{"compound": "NaH2As3O9", "space_group": "P-1", "system": "-0.5% isotropic strain within the (001) plane", "method": "SevenNet-l3i5+D3(BJ) (machine-learned potential)", "average volume per atom [Å3/atom]": 11.7, "experiment": "unstrained NaH2As3O9 (P-1): volume = 11.56 Å³/atom (diffraction)"}
{"compound": "MoReS2Se2", "system": "free-standing 2D crystal", "method": "rSCAN", "calculated electronic band gap [eV]": 0.00}
{"compound": "WSiC2", "space_group": "I-42d", "system": "+2% isotropic strain within the (001) plane", "method": "DFT-PBEsol", "perpendicular strain ε⊥ along the (001) normal [%]": -2.593}
{"compound": "ZrPtGeSi", "space_group": "Pm", "method": "PW91", "DOS near EF (about ±0.2 eV) [states/eV per atom]": 0.507}
{"compound": "Ag2CdGeO4", "space_group": "P-3m1", "method": "PBE+D3(BJ)", "DOS near EF (about ±0.2 eV) [states/eV per atom]": 0.340}
{"compound": "TiRuO4", "space_group": "P-42_1m", "system": "uniaxial [001] strain of -0.5%", "method": "DFT-PBE", "lattice constant a [Å]": 4.674, "cell length c [Å]": 5.849, "mass density [g/cm³]": 5.535, "average nearest-neighbor distance [Å]": 1.947, "minimum first-shell coordination distance d_min of Ti [Å]": 1.947, "maximum distance from Ti to its first-shell neighbors [Å]": 2.020}
{"compound": "NiAs-type CrTe", "system": "uniaxial [11-20] strain of -1%", "method": "MACE-MPA-0 (machine-learned potential)", "average volume per atom [Å3/atom]": 23.3, "experiment": "unstrained CrTe (P63/mmc): volume = 21.31 Å³/atom (diffraction)"}
{"compound": "FeCoPdAu", "space_group": "Pmmm", "system": "[001]–[100] shear strain: +4.5%", "method": "DFT-PBE", "DOS near EF (about ±0.2 eV) [states/eV per atom]": 0.824, "average Fermi velocity [10⁵ m/s]": 3.146, "degree of spin polarisation around EF [%]": -68.83, "maximum local spin moment [Bohr magnetons]": 3.023}
{"compound": "CaSnO2S", "space_group": "P4/mmm", "method": "DFT-PBEsol", "average volume per atom [Å3/atom]": 16.8}
{"compound": "AlTa", "space_group": "P3m1", "method": "DFT-PBEsol", "heat of formation [eV atom⁻¹]": -0.01, "experiment": "AlTa (phase not stated): formation enthalpy = -19.2 kcal/mol, or -0.416 eV/atom (298 K)"}
{"compound": "NbW2Mo", "space_group": "Pm", "system": "+0.75% uniaxial strain along [100]", "method": "DFT-r2SCAN", "calculated electronic band gap [eV]": 0.00}
{"compound": "BaSrTi2O6", "space_group": "P4/mmm", "system": "uniaxial [001] strain of +1.5%", "method": "PET-OMat-S (machine-learned potential)", "average volume per atom [Å3/atom]": 12.8}
{"compound": "Ta3SbO10", "space_group": "Pmm2", "method": "DFT (LDA)", "mass density [g/cm³]": 7.259, "average nearest-neighbor distance [Å]": 1.917, "lattice constant a [Å]": 3.815, "lattice parameter b [Å]": 3.823, "cell length c [Å]": 12.93, "mean distance between the antimony site and the 6 closest atoms [Å]": 1.968}
{"compound": "Zr2CO", "space_group": "R-3m", "method": "DFT (LDA)", "DOS near EF (about ±0.2 eV) [states/eV per atom]": 0.300, "average Fermi velocity [10⁵ m/s]": 6.422}
{"compound": "ScZn2CrO5", "space_group": "P63/mmc", "method": "PBE+U", "maximum local spin moment [Bohr magnetons]": 3.020}
{"compound": "SnGe6Si", "space_group": "P3m1", "method": "DFT-PBE", "heat of formation [eV atom⁻¹]": 0.05}